Calculated properties

| Compound | Space group | System | Theory | Remark | Result | experiment |
|---|---|---|---|---|---|---|
| Sb<sub>3</sub>AlNAs<sub>3</sub> | No. 8 | under biaxial strain of +3% in the (001) plane | LDA | - | E(ε) − E(0) 8.840 meV atom⁻¹; average in-plane stress (tensile positive) 1.944 GPa | - |
| Sc3InYN5 | Imm2 | - | PBEsol | - | effective mass of electrons 0.29 m_e | - |
| ZnLaCoAl<sub>2</sub> | No. 123 | - | PBEsol | - | elastic stiffness c33 228.6 GPa; elastic stiffness c44 36.30 GPa; Poisson's ratio (Voigt–Reuss–Hill average) 0.242; longitudinal wave velocity of the polycrystalline aggregate 5.469 km s⁻¹; transverse elastic wave velocity in the polycrystal 3.192 km s⁻¹; Debye temperature derived from elastic moduli 397.5 K | - |
| scheelite-type scandium orthovanadate | No. 88 | under biaxial strain of +0.75% in the (001) plane | HSE06 | - | calculated lowest direct band-gap energy E<sub>dir</sub> 3.958 eV | unstrained ScVO4 (I41/amd): optical gap 3.49 eV (77 K, lowest band of the luminescence excitation spectrum) |
| FeAuF6 | R-3 | +1.6% biaxial strain in the (10-10) plane, other dimensions held | HSE06 | - | highest spin magnetic moment among all atomic sites 4.185 Bohr magnetons; E(ε) − E(0) 1.650 meV atom⁻¹; average in-plane stress (tensile positive) 1.112 GPa | - |
| TaPt2 | Immm | - | rVV10 | - | atomic volume 16.7 Å³/atom | TaPt2 (Cmcm): volume 15.90 Å³/atom (diffraction) |
| TaMoCuPt | No. 47 | - | optB88-vdW | - | atomic volume 15.3 Å³/atom | - |
| Ru<sub>2</sub>AlSi<sub>2</sub> | No. 164 | - | MACE-MPA-0 (machine-learned potential) | doubtful: the cell is unstable against strain in DFT | elastic stiffness c11 260.2 GPa; elastic stiffness c12 108.8 GPa; elastic stiffness c13 139.4 GPa; elastic stiffness c33 379.1 GPa; elastic stiffness c44 -24.34 GPa | - |
| 1T-tin(IV) selenide | No. 164 | - | r2SCAN+D3(BJ) | - | energy at which optical absorption first reaches 10 per micrometre 1.788 eV; 589 nm reflectivity 33.25 %; 589 nm refractive index 3.596; imaginary refractive index (589 nm) 0.652; 193 nm refractive index 1.500; imaginary refractive index (193 nm) 2.727 | refractive index 2.88 (at 589 nm, least principal value) |
| Hf<sub>2</sub>NbN | No. 65 | - | MACE-MPA-0 (machine-learned potential) | - | ΔH<sub>f</sub> -0.75 eV/atom | - |
| Mg4ZnS2Te3 | R3m | - | PET-MAD-S 1.6 (machine-learned potential) | - | G<sub>VRH</sub> 18.96 GPa; E<sub>Hill</sub> 49.85 GPa; elastic stiffness c11 74.53 GPa; elastic stiffness c12 31.05 GPa; elastic stiffness c13 27.24 GPa; elastic stiffness c33 83.51 GPa | - |
| W2V2Ge3Si5 | P4mm | - | HSEsol | - | atomic volume 13.3 Å³/atom | - |
| CaGaN | No. 129 | - | PET-OMAD-S (machine-learned potential) | without LO-TO splitting | ω<sub>max</sub>(Γ) 702 cm-1 | - |
| CdIn2GeN4 | I-42m | - | PBEsol+D3 | - | calculated lowest direct band-gap energy E<sub>dir</sub> 0.145 eV | - |
| Sr<sub>2</sub>IrPtGe<sub>6</sub> | No. 38 | - | HSE06 | - | calculated E<sub>g</sub> 0.00 eV | - |
| AgZrZn<sub>2</sub> | No. 123 | - | PET-MAD-S 1.6 (machine-learned potential) | without LO-TO splitting | ω<sub>max</sub>(Γ) 202 cm-1 | - |
| N2S3O2 | C2/c | at 8 GPa | r2SCAN+D3(BJ) | - | lowest zone-center optical phonon frequency (negative if imaginary) 65.22 cm-1 | - |
| Fe<sub>2</sub>O<sub>5</sub> | No. 12 | - | PBEsol | not the ground state; without LO-TO splitting | ω<sub>max</sub>(Γ) 764 cm-1 | - |
| InGa3Al4As8 | R3m | on the lattice of InGa3Al4P8 | HSE06 | - | calculated E<sub>g</sub> 1.40 eV | - |
| Zr<sub>2</sub>S<sub>2</sub>SeTe | No. 156 | - | r2SCAN+rVV10 | without LO-TO splitting | ω<sub>max</sub>(Γ) 319 cm-1 | - |
| LaAuSn | No. 216 | - | PBEsol | - | calculated E<sub>g</sub> 0.22 eV | - |
| AgAu2AsS4 | I-42m | - | HISS+SOC | - | calculated lowest direct band-gap energy E<sub>dir</sub> 0.600 eV | - |
| TiCuZnGa | No. 47 | in the TiAuZnGa lattice | r2SCAN | - | average nearest-neighbor distance ⟨d<sub>NN</sub>⟩ 2.759 Å; avg. NN distance at the Cu site (12 neighbors) 2.808 Å | - |
| LaIrCu | No. 187 | - | GAM | doubtful: it relaxed to a cell whose proportions differ from the given one's by over 8% | lowest zone-center optical phonon frequency (negative if imaginary) 88.00 cm-1 | - |
| ScMoV4 | F-43m | - | MS2 | - | calculated E<sub>g</sub> 0.00 eV | - |
| Cu<sub>2</sub>HgSiSeS<sub>2</sub>Te | No. 8 | - | HSE06 | - | atomic volume 22.5 Å³/atom | - |
| Ag<sub>4</sub>SnSb | No. 12 | - | PET-OMAD-S (machine-learned potential) | - | ΔH<sub>f</sub> 0.05 eV/atom | - |
| GaB<sub>3</sub>As<sub>3</sub>Bi | No. 156 | - | PET-OMAD-S (machine-learned potential) | - | bulk modulus K 101 GPa | - |
| Sr<sub>2</sub>Rh | No. 225 | - | PBEsol | - | ΔH<sub>f</sub> -0.06 eV/atom | - |
| TiPdAu | No. 107 | under biaxial strain of -0.5% in the (110) plane | PBEsol | without LO-TO splitting | ω<sub>max</sub>(Γ) 222 cm-1 | - |
| In2GaAlP3Sb | Cm | +2% biaxial strain in the (001) plane, other dimensions held | r2SCAN | without LO-TO splitting | ω<sub>max</sub>(Γ) 360 cm-1 | - |
| MgSnO<sub>3</sub> (magnesium metastannate) | No. 155 | - | GW (G0W0@r2SCAN) | - | calculated E<sub>g</sub> 4.56 eV | MgSnO3 (phase not stated): optical gap 3.38 eV (film, direct allowed, spray-deposited from 1:1 Mg:Sn solution, annealed at 500 C, Tauc plot) |